Simulation summary

Calculations on Li4CuNBrCl (Imm2, #44) ((010) in-plane biaxial strain of -1%) with r2SCAN yield a lattice constant a of 3.612 Å, a lattice constant b of 6.159 Å, a lattice constant c of 11.63 Å, a density of 2.833 g/cm³, a mean distance to the nearest neighbour of 2.088 Å and a shortest distance from Li to its first shell of neighbours of 1.972 Å.
With r2SCAN, we obtain for nickel gallium silicide (Ni2Ga2Si) (C2/m, #12) a lattice constant a of 6.788 Å, a lattice constant b of 3.918 Å, a lattice constant c of 4.893 Å, a density of 7.272 g/cm³, a mean distance to the nearest neighbour of 2.393 Å and a mean distance from Si to its 6 nearest neighbours of 2.363 Å.
Calculations on 1T-TaTe2 (P-3m1, #164) with rVV10 yield a lattice constant a of 3.752 Å, a lattice constant c of 6.929 Å, a density of 8.574 g/cm³ and a mean distance to the nearest neighbour of 2.834 Å. Measurements on TaTe2 (C2/m) find a density of 9.4 g/cm³. Measurements on TaTe2 (P-3m1) find a = 3.7 Å (film, 1 layer, RHEED at room temperature).
With r2SCAN, we obtain for 2H-SiC (P63mc, #186) (uniaxial strain ε = +0.5% along [11-20]) a lattice constant a of 3.076 Å, a lattice constant c of 5.045 Å, a density of 3.211 g/cm³, a mean distance to the nearest neighbour of 1.883 Å, a shortest distance from Si to its first shell of neighbours of 1.883 Å and a longest distance from Si to its first shell of neighbours of 1.897 Å. In experiments on unstrained SiC (2H (wurtzite), P63mc), a = 3.08, c = 5.05 Å. In experiments on unstrained SiC (2H wurtzite, P63mc), the density is 3.2 g/cm³ (single crystal, X-ray density, X-ray diffraction).
Calculations on Sr2BiSbO6 (R-3) (at 8 GPa) with r2SCAN yield a lattice constant a of 5.920 Å, a lattice constant c of 13.85 Å, a density of 7.134 g/cm³, a mean distance to the nearest neighbour of 2.098 Å, a shortest distance from Bi to its first shell of neighbours of 2.286 Å and a longest distance from Bi to its first shell of neighbours of 2.286 Å.
With HSE06, we obtain for K2CdBr2Cl2 (C2/m) a lattice constant a of 14.69 Å, a lattice constant b of 4.185 Å, a lattice constant c of 8.301 Å, a density of 3.183 g/cm³, a mean distance to the nearest neighbour of 2.841 Å and a β of the conventional cell of 120.5 °.
Calculations on Ir4PdAuZn6 intermetallic (I4/mmm, #139) (uniaxial strain ε = +2% along [001]) with r2SCAN yield a lattice constant a of 4.276 Å, a lattice constant c of 18.31 Å, a density of 14.53 g/cm³, a mean distance to the nearest neighbour of 2.603 Å, a shortest distance from Au to its first shell of neighbours of 2.685 Å and a longest distance from Au to its first shell of neighbours of 3.067 Å.
With r2SCAN, we obtain for LiCa2NSe (P4/mmm) a lattice constant a of 4.795 Å, a lattice constant c of 4.009 Å, a density of 3.244 g/cm³, a mean distance to the nearest neighbour of 2.386 Å and a mean distance from N to its 2 nearest neighbours of 2.005 Å.
With r2SCAN, we obtain for AlB2P2As (I-4m2, #119) ((001) in-plane biaxial strain of -1%) a lattice constant a of 3.416 Å, a lattice constant c of 15.30 Å, a density of 3.451 g/cm³, a mean distance to the nearest neighbour of 2.078 Å, a shortest distance from Al to its first shell of neighbours of 2.300 Å and a longest distance from Al to its first shell of neighbours of 2.300 Å.
With r2SCAN, we obtain for InGa2Al3Sb6 (P3m1) (-1% biaxial strain in the (11-20) plane) a lattice constant a of 4.376 Å, a lattice constant c of 21.36 Å, a density of 4.957 g/cm³, a mean distance to the nearest neighbour of 2.658 Å, a shortest distance from Ga to its first shell of neighbours of 2.642 Å and a longest distance from Ga to its first shell of neighbours of 2.680 Å.
With r2SCAN, we obtain for BaCu2Al (P63/mmc) a lattice constant a of 4.306 Å, a lattice constant c of 11.44 Å, a density of 5.269 g/cm³ and a mean distance to the nearest neighbour of 2.669 Å.
With PBEsol, we obtain for BaMgAsH (P4/nmm) a lattice constant a of 4.390 Å, a lattice constant c of 9.230 Å, a density of 4.436 g/cm³ and a mean distance to the nearest neighbour of 2.655 Å.
Calculations on Zr5Ag (P4/mmm) with r2SCAN yield a lattice constant a of 3.208 Å, a lattice constant c of 12.96 Å, a density of 7.019 g/cm³ and a mean distance to the nearest neighbour of 3.103 Å.
With r2SCAN, we obtain for ordered chalcopyrite ZnSnP2 (uniaxial strain ε = -3% along [110]) a lattice constant a of 5.567 Å, a lattice constant c of 11.48 Å, a density of 4.594 g/cm³, a mean distance to the nearest neighbour of 2.393 Å, a shortest distance from Zn to its first shell of neighbours of 2.356 Å and a longest distance from Zn to its first shell of neighbours of 2.374 Å. When unstrained ZnSnP2 (I-42d) is measured, a = 5.65, c = 11.3 Å. When unstrained ZnSnP2 (chalcopyrite, I-42d) is measured, the density is 4.52 g/cm³ (298 K, X-ray).
Calculations on TiMnCoSn intermetallic (F-43m, #216) with r2SCAN yield a lattice constant a of 6.023 Å, a density of 8.525 g/cm³, a mean distance to the nearest neighbour of 2.608 Å, a shortest distance from Mn to its first shell of neighbours of 2.608 Å and a longest distance from Mn to its first shell of neighbours of 2.608 Å.
Calculations on cobalt boride (CoB) (Pnma, #62) ((001) in-plane biaxial strain of -1.6%) with r2SCAN yield a lattice constant a of 5.032 Å, a lattice constant b of 2.996 Å, a lattice constant c of 3.935 Å, a density of 7.809 g/cm³, a mean distance to the nearest neighbour of 1.939 Å and a shortest distance from B to its first shell of neighbours of 1.822 Å. In the lab, CoB (Pnma) shows a = 5.243, b = 3.037, c = 3.948 Å (diffraction, on the paper's own axes). In the lab, unstrained CoB (orthorhombic, Pnma) shows a density of 7.25 g/cm³.